BaSr4O5 (R-3m, no. 166) / r²SCAN+U / bulk modulus K 89 GPa
AgCd2GaSe4 (I-42m, no. 121) / AFQMC on cohesion (with the RPA's size correction) / atomisation energy per atom calculated with AFQMC 2.96 eV/atom / correlation share of E_coh 43 %
Fe4AlGe (01-12) surface (P3m1, no. 156) / r2SCAN meta-GGA / surface energy per unit area 1.59 J/m^2
ScFeGe2 (Pbam) / r2SCAN meta-GGA / bulk modulus K 106 GPa
Mn2As (P4/nmm, no. 129) / PBEsol+DMFT at 600 K with a fixed double counting / proportion of states on the magnetic ions at the poorer edge of the DMFT band gap, defined as 0 if the gap is absent or set by a broad band 0.00 %
Ba2CaWO6 (101) surface (I4/m, no. 87) / r2SCAN meta-GGA / surface energy per unit area 1.17 J/m^2
La2Rh3Ga (R-3m, no. 166) / revTPSS / enthalpy of formation -0.79 eV/atom
Ca8As5Br (I-4, no. 82) / AFQMC on cohesion (with the RPA's size correction) / atomisation energy per atom calculated with AFQMC 3.64 eV/atom / correlation share of E_coh 38 %
NaAgGa2O4 (P-3m1, no. 164) / the RPA on the volume (on PBEsol's orbitals) / V_0 (RPA) 11.14 Å3/atom
Ag3BiO4 (P63/mmc, no. 194) / r2SCAN meta-GGA / V/N 16.0 Å3/atom
gasparite-(La) (LaAsO4) / HSE06 hybrid DFT / calculated direct gap E_g^dir 6.51 eV / calculated band gap with SOC 6.41 eV / ρ 5.53 g cm⁻³ / ΔE vs. competing phases -168 meV atom⁻¹
Hg2SiSe2S2 (C2) / r²SCAN+rVV10 / ρ 6.37 g cm⁻³ / ΔE vs. competing phases 61 meV atom⁻¹ / cohesive energy 2.96 eV/atom
MgMoO3 (Pnma, no. 62) / r²SCAN+U / bulk modulus K 196 GPa
BaSrCeHfO6 (P-1, no. 2) / the RPA on formation and cohesion (on r²SCAN's orbitals) / RPA formation energy -3.51 eV/atom
anti-Ruddlesden-Popper Ba4Sb2O (110) surface (I4/mmm, no. 139) / r²SCAN+rVV10 / surface energy per unit area 0.60 J/m^2
melilite Sr2CoSi2O7 / the RPA on the spins' coupling (on r²SCAN+U's orbitals) (remark: too small to rank the orders) / energy of antiparallel relative to parallel spins in the random phase approximation -1 meV per magnetic atom
PdSn (Pm-3m, no. 221) / r2SCAN meta-GGA / V/N 18.6 Å3/atom [observed: PdSn (Pnma): volume 18.74 Å³/atom (diffraction)]
Mg2CoH5 (213) surface (I4mm, no. 107), without spin polarization / r2SCAN meta-GGA / surface energy per unit area 0.81 J/m^2
CdBeS2 (I-42d, no. 122) / r²SCAN+rVV10 / bulk modulus K 79 GPa
CdZnTe2 (P-4m2, no. 115) / HSE06+D3 / calculated energy gap 1.94 eV
Ag3SbS3 (P21/c, no. 14) / HSE06 hybrid DFT / calculated energy gap 2.53 eV [observed: Ag3SbS3 (R3c): band gap 1.9 eV (approximate)]
ZnAl2GeN4 (I-42m, no. 121) / r2SCAN meta-GGA / enthalpy of formation -0.97 eV/atom
Ca2NI (0001) surface (R-3m, no. 166) / r²SCAN+rVV10 / surface energy per unit area 0.50 J/m^2
Ca2BiInO6 (R3, no. 146) / r2SCAN meta-GGA / bulk modulus K 131 GPa
C3O6N8 (P21212) / r²SCAN+D4 / enthalpy of formation 0.18 eV/atom
Gd2O2Te (I4/mmm) / r2SCAN meta-GGA / shear modulus 41 GPa / modulus of elasticity in tension 106 GPa
ZrFeAl (Amm2, no. 38) / r2SCAN meta-GGA / bulk modulus K 123 GPa
LaTh2Si6 (I41/amd), (112) surface / r2SCAN meta-GGA / surface energy per unit area 0.90 J/m^2
Cu2Mg(PO4)2 (P1, no. 1) / r²SCAN+U / bulk modulus K 94 GPa
NaGe2N3 (Cmc21, no. 36) / diffusion Monte Carlo on cohesion (with LDA's fixed nodes) / cohesive energy E_coh from diffusion quantum Monte Carlo 4.29 eV/atom
Sr2BiIrO6 (R-3, no. 148) / r2SCAN meta-GGA / shear modulus 39 GPa / modulus of elasticity in tension 107 GPa
Zr2TiN3 (Immm, no. 71) / r2SCAN meta-GGA / ρ 6.68 g cm⁻³ / ΔE vs. competing phases 63 meV atom⁻¹ / cohesive energy 6.96 eV/atom / DOS at the Fermi level 0.38 per eV per atom